Crystal; Space group; Case; Method; Remark; Total magnetic moment per atom [μB/atom]; measured
Ca2TiFeO6; P4/mmm; -; HSE06; -; 0.40; -
scandium vanadium indium oxide Sc2V3InO9; P6_3cm; -; r2SCAN; -; 0.00; -
Co5Ag2Cu intermetallic; P3m1; -; LDA; -; 0.97; -
Cu2Fe2AsSb; P4mm; -; PBE; -; 0.75; -
sodium chromium selenide NaCrSe2; R-3m; (0001)-plane biaxial strain: +2%; mBJ; -; 0.75; unstrained NaCrSe2 (R-3m): saturation moment per atom = 0.75 μB (single crystal, in a saturating field, 2 K, SQUID magnetometry)
MnFe2Pd3; P4/mmm; +1.5% shear strain between [001] and [100]; PBE; -; 1.83; -
lithium palladium iron oxide LiPd2FeO4; C2/m; (010)-plane biaxial strain: +1%; PBE; -; 0.29; -
calcium manganese oxide Ca5Mn4O9; Cm; -; r2SCAN; -; 0.00; -
manganese vanadium bismuth bromide MnVBi2Br2; Pm; -; PBEsol; not the ground state; 1.06; -
calcium titanium manganese oxide Ca2TiMnO6; P4/mmm; -; PBE; not the ground state; 0.30; -
cesium cobalt bromide Cs3CoBr5; I4/mcm; ferromagnetic; PBEsol+U; -; 0.33; -
L12 VPd3; -; -; RPBE; not the ground state; 0.33; -
dysprosium ruthenium silicide DyRuSi; Pnma; in the DyCoSi lattice; r2SCAN; -; 1.73; -
Co2FeZn intermetallic; P4/mmm; -; PBE; -; 1.26; -
Pb2NiB2O6; P21/c; -; r2SCAN; -; 0.00; -
bismuth ruthenium oxide BiRuO3; R3m; -; HSE06; -; 0.20; -
tin iron niobium oxide Sn2FeNbO6; P4/mmm; -; PBE; -; 0.41; -
Co2Au3In3 intermetallic; P3m1; -; r2SCAN+rVV10; -; 0.42; -
IrCo3 intermetallic; Cmmm; (001)-plane biaxial strain: -1.5%; PBEsol; -; 1.11; -
Co6Pd; C2/m; -3% biaxial strain in the (100) plane; r2SCAN+rVV10; -; 1.60; -
manganese zinc selenide MnZnSe2; P-3m1; -; PBEsol; -; 1.20; -
CrAu4 intermetallic; I4/m; antiferromagnetic order between adjacent (110) planes; PBEsol; -; 0.00; -
lithium iron nickel oxide Li4Fe3NiO8; R-3m; -; PBEsol; doubtful; 0.32; -
B2 CuZr; -; (111)-plane biaxial strain: +1.5%; LDA (VWN); -; 0.00; -
rubidium rhenium fluoride Rb2ReF6; P-3m1; -; vdW-DF-C09; -; 0.33; -
titanium molybdenum chromium boride TiMo2CrB4; Amm2; (100)-plane biaxial strain: +1%; PBEsol; -; 0.08; -
MnFePd6; Fm-3m; -; AM05; -; 1.08; -
Cu2As2O7; C2; -; PBE; not the ground state; 0.16; -
CoNi2Cu2 intermetallic; R3m; P = 15 GPa; PBEsol; -; 0.42; -
nickel iron fluoride NiFeF5; C2/c; -; PBE+U; -; 0.43; -
Cs3CrF7; P4/mbm; -; r2SCAN; -; 0.18; -
TiPtSe2Te2; P-3m1; P = 1 GPa; LDA; -; 0.02; -